First-principles data

DFT (PBEsol) run on intermetallic W6Mo (Fmmm, #69), (010) biaxial strain, ε_∥ = +2%, ε_⊥ = 0 finished: computed band gap = 0.0 eV
PBEsol+U run on ilmenite-type manganese metastannate, at 6 GPa finished: largest spin moment on one atom = 4.612 μB
DFT-LDA run on TaSiC2 (R3m) finished: elastic constant C13 = 117.5 GPa, elastic constant C33 = 428.8 GPa, elastic constant C44 = 52.33 GPa, Poisson's ratio (Hill average) = 0.309, longitudinal speed of sound in a polycrystal = 6.548 km/s, transverse speed of sound in a polycrystal = 3.440 km/s
DFT (PBEsol) run on WMoC2 (tungsten molybdenum carbide) (P6_3/mmc, #194), (0001) in-plane biaxial strain of +1.5% finished: volume = 11 Å³/atom
DFT-LDA run on MgCdSn2O6 (R3), at 10 GPa finished: electron effective mass = 0.23 m_e
DFT-LDA run on Ta2CrN3 (tantalum chromium nitride) (Immm, #71) finished: density of states within about 0.2 eV of the Fermi level = 0.634 states/eV per atom, spin polarisation near the Fermi level = 33.67 %, largest spin moment on one atom = 2.178 μB
DFT (PBE) run on 4H-germanium, (0001) in-plane biaxial strain of -3% (remark: without LO-TO splitting) finished: highest zone-center phonon = 299 cm-1 [measured: Ge (Fd-3m): highest zone-centre phonon = 300 cm⁻¹ (at room temperature, by Raman spectroscopy, on intrinsic Ge)]
r2SCAN meta-GGA run on CuMnO8P2 (P2_1/m, #11) finished: largest spin moment on one atom = 3.710 μB
DFT (PBEsol) run on MnFe2Pt3 (P4/mmm) (remark: doubtful: it includes the strain energy of another functional's geometry) finished: formation energy = -0.3 eV/atom
DFT (PBE) run on Al3NP2 (P3m1), -3% biaxial strain in the (0001) plane (remark: doubtful: the smearing may have much effect on the result; without LO-TO splitting) finished: highest zone-center phonon = 656 cm-1
DFT (PBEsol) run on Cd3Mg3SeTe5 (P3m1, #156), (10-10) in-plane biaxial strain of +1.2% finished: hole mass (harmonic mean over directions) = 0.283 m_e, energy relative to the unstrained cell = 1.529 meV/atom, mean in-plane stress, positive in tension = 0.678 GPa
optB88-vdW run on Cu3In2AlO6 (copper indium aluminum oxide) (C2/m, #12) finished: electron effective mass = 0.45 m_e
GW (G₀W₀@PBEsol) run on lithium bismuthate (R-3, #148) finished: computed band gap = 2.2 eV [measured: LiBiO3 (Pccn): optical gap = 1.7 eV (diffuse reflectance)]
WC run on intermetallic YPtGa3 (I-4m2, #119) finished: volume = 18 Å³/atom
DFT-LDA run on sodium iodide (Pm-3m, #221) finished: mean electronic relative permittivity = 3.984, long-wavelength refractive index (mean over directions) = 1.996, birefringence (extraordinary less ordinary index) = 0.000 [measured: NaI (Fm-3m): electronic permittivity = 2.96, refractive index = 1.85 (emission peak 415 nm)]
MS2 run on GeNBr, sheet, on the lattice of SnNBr finished: electron affinity = 6.2 eV
SevenNet-0 (machine-learned potential) run on Cu2InScO4 (copper indium scandium oxide) (P-3m1, #164) finished: bulk modulus = 129 GPa
DFT-LDA run on SSeV (P-6m2, #187), spin polarization neglected finished: density of states within about 0.2 eV of the Fermi level = 1.017 states/eV per atom
PBE+D3(BJ) run on WMo3S8 (tungsten molybdenum sulfide) (Pmm2, #25) (remark: doubtful) finished: electron effective mass = 0.69 m_e
PET-OMat-S (machine-learned potential) run on α-zirconium (P6_3/mmc, #194) (remark: without LO-TO splitting) finished: highest zone-center phonon = 137 cm-1
MACE-MPA-0 (machine-learned potential) run on cubic perovskite SZO finished: longitudinal speed of sound in a polycrystal = 7.328 km/s, transverse speed of sound in a polycrystal = 4.151 km/s, elastic Debye temperature = 560.0 K
PET-OMat-S (machine-learned potential) run on GeNi4Si3 (Pm, #6) finished: bulk modulus = 156 GPa
PW91 run on 4H hexagonal elemental silver finished: density of states within about 0.2 eV of the Fermi level = 0.277 states/eV per atom, mean Fermi velocity = 13.76 10⁵ m/s
PET-OMat-S (machine-learned potential) run on cubic CaO6Sr2W finished: volume = 15 Å³/atom [measured: CaO6Sr2W (P21/c): volume = 13.84 Å³/atom (293 K, diffraction)]
DFT (PBEsol) run on Zn2Sc3AlO8 (zinc scandium aluminum oxide) (R-3m, #166) finished: volume = 11 Å³/atom
DFT (PBE) run on As3In6P2Sb (Cm, #8) finished: computed band gap = 0.0 eV
r2SCAN meta-GGA run on cadmium thiogallate (Fd-3m, #227), uniaxial strain ε = -1.2% along [001] (remark: doubtful) finished: hole mass (harmonic mean over directions) = 0.699 m_e [measured: unstrained CdGa2S4 (I-4): hole mass = 0.59 m_e (single crystal, 10 K, analysis of measured exciton spectra)]
HSE06 hybrid DFT run on H2FeO2, sheet, +1% biaxial strain in its plane finished: computed band gap = 1.5 eV
DFT (PBE) run on Na4Fe3ZnAs4 (sodium iron zinc arsenide) (Pmm2, #25), uniaxial strain ε = -0.5% along [100] finished: volume = 19 Å³/atom
DFT (PBE) run on TaMoN2 (tantalum molybdenum nitride) (P-3m1, #164) finished: volume = 10 Å³/atom
r2SCAN meta-GGA run on InPO4 (Pnma), -1.2% uniaxial strain along [010] finished: volume = 12 Å³/atom [measured: unstrained InPO4 (Cmcm): volume = 11.75 Å³/atom (diffraction)]
r2SCAN meta-GGA run on PdSb (F-43m) (remark: doubtful) finished: mean Fermi velocity = 8.428 10⁵ m/s